Calculated properties

fluorite-type MgF2 | PBE0@PBE | calculated energy band gap 9.32 eV; vs experiment: MgF2 (P42/mnm): band gap = 12.4 eV (reflectance)
hcp Pb in P6_3/mmc | DFT (PBE) | volume 31.8 Å^3/atom; vs experiment: volume = 29.31 Å³/atom (diffraction)
TiTa2Co9 in P4/mmm, P = 10 GPa | LAK | N(E) within ~0.4 eV of EF 0.711 states/eV per atom
NaKNiF4 in I4mm, -1.2% biaxial strain in the (001) plane | LDA+U | calculated energy band gap 2.86 eV